DFT results

[mBJ] Pb2CaTe3 in Immm: effective mass of electrons = 0.19 m_e
[DD-PBE0] HfS2 in R-3m: calculated band gap = 1.66 eV; vs experimental value: HfS2 (1T octahedral layered, P-3m1): band gap = 1.96 eV
[HSE06] AlGaNAs in Pmm2, Pmm2 order with 22% unlike pairs: calculated band gap = 0.00 eV
[HSE06] Ac2NOCl in P3m1: calculated band gap = 2.80 eV